Simulation summary

[GFN1-xTB (tight binding)] GeSiC2 (space group P3m1), +2% biaxial strain in (0001), no Poisson relaxation: computed band gap E_g = 2.48 eV
[HSEsol] InAl2P2As (space group P3m1): computed band gap E_g = 1.36 eV
[HSE06] Zr2Br3Cl5 (space group P1): computed band gap E_g = 4.22 eV
[PBE] La2TiFeO6 (space group R-3), ε_biax = +1% in the (0001) plane: computed band gap E_g = 0.00 eV
[PBEsol] Sr4As3 (space group I-43d): computed band gap E_g = 0.00 eV
[LDA] TiNiSi4 (space group Amm2), at a pressure of 7.5 GPa: computed band gap E_g = 0.00 eV
[PBE] Co3ZnN (space group Pm-3m), spins alternating (111) planes: computed band gap E_g = 0.00 eV
[PBEsol] SrTiNi2Zn (space group Amm2): computed band gap E_g = 0.00 eV
[RPBE] In2ScAlN4 (space group Cm), on the lattice of In2GaAlN4: computed band gap E_g = 1.26 eV
[PBE+D3(BJ)] AgGaSSe (space group Pm), ε_biax = -2.25% in the (010) plane: computed band gap E_g = 0.00 eV; vs experiment: AgGaSSe (alloy, I-42d): band gap 2.33 eV (nanostructure, UV-vis absorption edge extrapolation)
[PBEsol] AgSn2 (space group Fm-3m), on the lattice of IrSn2: computed band gap E_g = 0.00 eV
[r²SCAN+rVV10] Sn3PtSe8 (space group P-3m1), ε_biax = -0.8% in the (0001) plane: computed band gap E_g = 0.26 eV
[PBEsol] Ba2SnTiO6 (space group P4/mmm), Pmmm initial structure: computed band gap E_g = 1.73 eV
[GW (G0W0@PBE)] sinoite (disilicon dinitride oxide), ε_biax = +3% in the (001) plane: computed band gap E_g = 6.67 eV
[PBEsol] gamma-silicon nitride (space group Fd-3m), ε_biax = +0.75% in the (001) plane: computed band gap E_g = 3.14 eV; vs experiment: unstrained Si3N4 (γ, spinel, Fd-3m): band gap 5.05 eV (direct)
[HSE06@PBE] InGaO3 (space group C2/m), at a pressure of 8 GPa: computed band gap E_g = 3.35 eV; vs experiment: InGaO3 (β-Ga2O3 type, C2/m) at ambient pressure: band gap 3.3 eV (approximate)